Simulation summary

Q: What does SevenNet-l3i5 (machine-learned potential) give for SbI<sub>3</sub>Cl<sub>3</sub>F<sub>5</sub> (P1, #1) (remark: doubtful: it includes the strain energy of another functional's geometry)?
A: The mixing enthalpy with respect to P-1 SbI<sub>3</sub>Cl<sub>8</sub> and P-1 SbI<sub>3</sub>F<sub>8</sub> is 43.71 meV atom⁻¹.

Task: estimate the PBE result for a sheet of SnPtSSe3 (Pm) (2 layers) (remark: doubtful).
Answer: valence band maximum below the vacuum level 5.46 eV

Q: What does PBE give for a neutral oxygen-site vacancy (V<sub>O</sub>) (site 3 of 8) in SiO<sub>2</sub> (P1, #1) (24-atom cell, O-rich) (remark: doubtful: it includes the strain energy of another functional's geometry)?
A: The defect formation enthalpy ΔH<sub>f</sub> is 5.38 eV.

Q: What does r2SCAN give for a neutral titanium-site vacancy (V<sub>Ti</sub>) in TiTa<sub>2</sub>NbC<sub>4</sub> (R3m, #160) (32-atom cell)?
A: The mean outward NN displacement Δr around the defect is 0.066 Å and the largest displacement of a host atom is 0.078 Å.

Task: estimate the PBE result for a (010) film of FeB<sub>4</sub> (about 8 Å thick) (remark: doubtful).
Answer: WF 5.76 eV

Task: estimate the PW91 result for a sheet of 2H-WS2 (P63/mmc) (1 layer).
Answer: valence band maximum below the vacuum level 5.74 eV
Experiment gives WS2 (R3m) an ionisation energy of 5.74 eV (film, 1 layer).

Task: estimate the PBE+D3 result for a sheet of InSbSeSTe (remark: doubtful).
Answer: valence band maximum below the vacuum level 5.89 eV

Task: estimate the MACE-MPA-0 (machine-learned potential) result for TiNbRu<sub>2</sub>(110) surface (P4/mmm, #123) (8.6 Å film).
Answer: surface formation energy 2.22 J/m^2